Formula	Symmetry	Case	Theory	Remark	Calculated energy gap [eV]	measured
CdHgZn2Te4	Pm	(001) in-plane biaxial strain of +2.4%	HSE06	-	0.96	-
C4H8N2S3	P21	at 3 GPa	GW (G0W0 from r2SCAN)	-	3.13	-
HfZr2CrC4	P1	Cm-type ordering	HSE06	-	0.00	-
epsilon-tellurium tetraiodide	-	(001) in-plane biaxial strain of +2.4%	HSEsol	doubtful: the step to a band edge, which was taken from another method's bands, may not hold here	2.57	-
Ba4CdO5	I4/m	lattice fixed to that of Ba4SrO5	B3LYP+SOC	-	3.60	-
Sn2SeTe	-	freestanding sheet	r2SCAN	-	0.72	-
MgMn5Se6	P-62m	-	PBEsol+SOC	-	0.00	-
InGeS3	C2/m	at 1.5 GPa	GW (G0W0 from HSE06)	-	2.01	-
RbCuF6	R-3	-	PBEsol+D3(BJ)	-	0.60	-
cadmium metagermanate	R-3c	at 5 GPa	rSCAN	-	1.99	-
Cu2CdGeS3Se	Cm	-	HSEsol	-	1.49	-
Nb15Cr	Cmmm	-	r2SCAN	-	0.00	-
Ca2MgHgSb4	I-4m2	lattice fixed to that of Ca2MgHgAs4	SOGGA	-	0.00	-
Mn3Ga	Pm-3m	-	PBEsol	-	0.00	Mn3Ga (tetragonal DO22, I4/mmm): band gap = 0 eV (a metal, no gap)
TiPd2	I4/mmm	-	HSE06	-	0.00	-
calcium titanium oxide	Amm2	-	WC	-	2.28	CaTiO3 (Pnma): band gap = 3.49 eV
YPdAl5	P4/mmm	-	LDA (VWN)	-	0.00	-
Fe3Ir2Pt4Ni3	P2/m	on the lattice of Fe3Co2Pt4Ni3	HSE06	-	0.00	-
Fe7Co5MnNi	P4mm	-	N12	-	0.00	-
Hf2NbS3Te3	P3m1	(0001) in-plane biaxial strain of -3%	r2SCAN	-	0.00	-
face-centered cubic krypton	-	-	r2SCAN+rVV10	-	7.97	band gap = 11.7 eV (solid)
MnVO4	Cmmm	-	r2SCAN	-	0.00	-
Bi2Se2Te	I4/mmm	-	HSEsol	-	0.00	Bi2Se2Te (alloy, R-3m): band gap = 0.25 eV (ARPES at 10-80 K)
dinickel nitride	Pbcn	-	HSE03	-	0.00	-
lead(II) fluoride	P4/nmm	-	HISS	-	5.82	PbF2 (phase not stated): band gap = 5.8 eV (300 K)
In3Se	R-3m	-	HSE06	-	0.00	-
In5N3As2	R3m	-	PBEsol	-	0.00	-
AuS	Fm-3m	-	r2SCAN+D3(BJ)	-	0.00	-
SbB3N4	Amm2	-	MS1	-	0.00	-
infinite-layer LaNiO2	-	+2.4% strain along the [001] axis, no transverse cell relaxation	optPBE-vdW	-	0.00	-
LuIrAl	P-62m	-	PBEsol	-	0.00	-
V2O5	P-1	-	GW (G0W0 from HSE06)	-	4.47	V2O5 (Pmmn): band gap = 2.23 eV